First-principles data

[r2SCAN+SOC] CdZn3SSe2Te (P1), uniaxial strain ε = +0.8% along [001]: computed direct gap Eg,dir = 1.367 eV
[WC] MgY2Cu (P4mm): electronic DOS in a window of about ±0.2 eV centered on the Fermi energy = 1.319 states/eV per atom, average band velocity magnitude at EF = 2.905 10⁵ m/s
[PET-OMat-S+D3(BJ) (machine-learned potential)] MoW3S2Se6 (P3m1), (0001) biaxial strain, ε = +0.75% (remark: without LO-TO splitting): top zone-centre optical mode = 414 1/cm
[LDA] AlFe2Zr2 (Immm), uniaxial strain ε = -3% along [100]: electronic DOS in a window of about ±0.2 eV centered on the Fermi energy = 0.784 states/eV per atom
[r²SCAN] Ti3Nb2Zn (Cmmm): atomic volume = 16.7 Å^3/atom
[HSE06] Hf4GeC3 (Pm-3m): computed band gap Eg = 0.00 eV
[r²SCAN] Nb2Sc5O12 (C2/m), (100) biaxial strain, ε = -1.5% (remark: without LO-TO splitting): top zone-centre optical mode = 809 1/cm
[r²SCAN] Ga2Ni2RuCuMo2 (C222): lowest optical phonon frequency at Γ (imaginary shown as negative) = 64.67 1/cm
[PBEsol+DMFT] Ga2NiRh3 (P-3m1), +2.25% shear, axes [0001] and [11-20]: computed band gap Eg = 0.00 eV
[r²SCAN] La2PdZnAs2O2 (P-4m2) (remark: without LO-TO splitting): top zone-centre optical mode = 419 1/cm
[PET-OMat-S (machine-learned potential)] Sc2HfZnN (P4/mmm): GH = 86.97 GPa, VRH Young's modulus = 209.9 GPa, C11 = 233.1 GPa, C12 = 45.19 GPa, C13 = 58.93 GPa, C33 = 287.9 GPa
[LDA] w-BN (P63mc), (11-20) biaxial strain, ε = +1%: computed band gap Eg = 4.94 eV [lab value: unstrained BN (phase not stated): band gap = 6.4 eV (300 K, indirect)]
[PET-OMAD-S (machine-learned potential)] RbKTe (F-43m) (remark: without LO-TO splitting): top zone-centre optical mode = 94 1/cm
[HSE06] Ca2IrH5 (I4mm): computed direct gap Eg,dir = 1.577 eV
[PBEsol] Mn6SSe2Te3 (Pm), in the Mg6SSe2Te3 lattice: lowest optical phonon frequency at Γ (imaginary shown as negative) = 37.22 1/cm
[PBEsol] YCaSe2 (R-3m): C13 = 49.19 GPa, C33 = 104.5 GPa, C44 = 58.60 GPa, directionally averaged bare plasma frequency = 4.524 eV, ωp (basal plane) = 4.863 eV, c-axis unscreened plasma energy = 3.757 eV
[PBEsol] AlTe (C2/m): electronic DOS in a window of about ±0.4 eV centered on the Fermi energy = 0.416 states/eV per atom
[r²SCAN] Si3Ge2Sn (I-4m2), uniaxial strain ε = -2.4% along [001]: energy difference ΔE with respect to the unstrained lattice = 4.374 meV/atom, uniaxial stress (+ tensile, − compressive) = -2.422 GPa
[PBEsol] Cd3MgS2Se2 (R3m), (0001) biaxial strain, ε = +2%: atomic volume = 20.9 Å^3/atom
[HSE12] GeSi2 (P-3m1), (0001) biaxial strain, ε = +3%: computed direct gap Eg,dir = 1.416 eV
[WC] CdK4P2 (R-3m): formation energy from the elements = -0.40 eV per atom
[r²SCAN] WNbSiC3 (P3m1), (10-10) biaxial strain, ε = +1.6% (remark: without LO-TO splitting): top zone-centre optical mode = 717 1/cm
[HSE06] HfTiOS (R3m): electronic DOS in a window of about ±0.2 eV centered on the Fermi energy = 0.346 states/eV per atom, average band velocity magnitude at EF = 4.614 10⁵ m/s
[vdW-DF-cx] Al2Pt2Ir (P-3m1): lowest optical phonon frequency at Γ (imaginary shown as negative) = 114.0 1/cm
[PBEsol] Cs2AgAuTe2 (P-6m2), +0.5% uniaxial strain along [0001]: atomic volume = 35.9 Å^3/atom
[r²SCAN] Al4NAs3 (Amm2), (001) biaxial strain, ε = +1.5%: largest N–ligand distance in the first coordination shell = 2.202 Å, ε⊥ (normal to the (001) plane) = -1.665 %
[HSE06] CsK2H6N3 (Cm) (remark: doubtful: the cell and its end members may not have kept one structure): formation energy referenced to the Cm phases of CsH2N and KH2N = 4.012 meV/atom
[PET-OMat-S (machine-learned potential)] RhHgF6 (R-3): lowest optical phonon frequency at Γ (imaginary shown as negative) = 92.29 1/cm
[BLYP] CrW2Si2C5 (P3m1): electronic DOS in a window of about ±0.2 eV centered on the Fermi energy = 0.419 states/eV per atom, spin polarization around the Fermi energy = 5.48 %, largest atomic spin magnetic moment = 1.270 μB
[PBEsol] Ag2Rh3Sb (P-3m1), (0001) biaxial strain, ε = -1.2%: lowest optical phonon frequency at Γ (imaginary shown as negative) = 85.91 1/cm
[PBEsol] Al4MoNbTi2 (Pmmm): formation energy from the elements = -0.33 eV per atom
[SevenNet-0 (machine-learned potential)] CrB-type CaSi, uniaxial strain ε = -1% along [100] (remark: without LO-TO splitting): top zone-centre optical mode = 293 1/cm [lab value: CaSi (Cmcm): highest zone-centre phonon = 355.9 cm⁻¹ (film, micro-Raman at room temperature)]